Simulation summary

[r2SCAN meta-GGA] Cd3Mg3S4Te2 [Cm, no. 8], indium substituting for magnesium (InMg) (site 1 of 3), on 1 of 9 sublattice sites: calculated widest gap near the Fermi level = 0.829 eV, calculated gap between filled and empty levels = 0.000 eV
[BEEF-vdW] Al3Sc4N7 [R3m, no. 160]: calculated widest gap near the Fermi level = 0.435 eV, calculated gap between filled and empty levels = 0.435 eV
[HSE06 hybrid DFT] Zn4Hg3Te7 [Cm, no. 8], gallium substituting for zinc (GaZn) (site 3 of 4), 8.33% Ga-doped: calculated widest gap near the Fermi level = 0.786 eV, calculated gap between filled and empty levels = 0.000 eV
[DD-PBE0] Hf4SnS7Se3 [P3m1], Zr substituting for Hf (site 3 of 4), 1 in 12: calculated widest gap near the Fermi level = 1.236 eV, calculated gap between filled and empty levels = 1.236 eV
[HSE06 hybrid DFT] ecandrewsite (zinc metatitanate), carbon substituting for oxygen (CO), on 1 of 24 sublattice sites: calculated widest gap near the Fermi level = 2.039 eV, calculated gap between filled and empty levels = 2.039 eV, net spin moment of the cell = 2 μB, largest spin moment on one atom = 1.027 μB; vs experiment: undoped ZnTiO3 (R-3): band gap 3.1 eV
[HSE12s] rhombohedral arsenic(III) telluride: calculated widest gap near the Fermi level = 0.468 eV, calculated gap between filled and empty levels = 0.468 eV; vs experiment: As2Te3 (C2/m): band gap 1.0 eV (298 K)
[HSE06 hybrid DFT] Al2B2P3Sb [R3m]: calculated widest gap near the Fermi level = 1.236 eV, calculated gap between filled and empty levels = 1.236 eV
[HSE06 hybrid DFT] zircon-type lutetium vanadate [I41/amd, no. 141], tellurium substituting for vanadium (Te_V), on 1 of 8 sublattice sites: calculated widest gap near the Fermi level = 2.740 eV, calculated gap between filled and empty levels = 1.717 eV, net spin moment of the cell = 1 μB, largest spin moment on one atom = 0.163 μB; vs experiment: undoped LuVO4 (I41/amd): band gap 3.79 eV (normal-incidence reflectance maximum)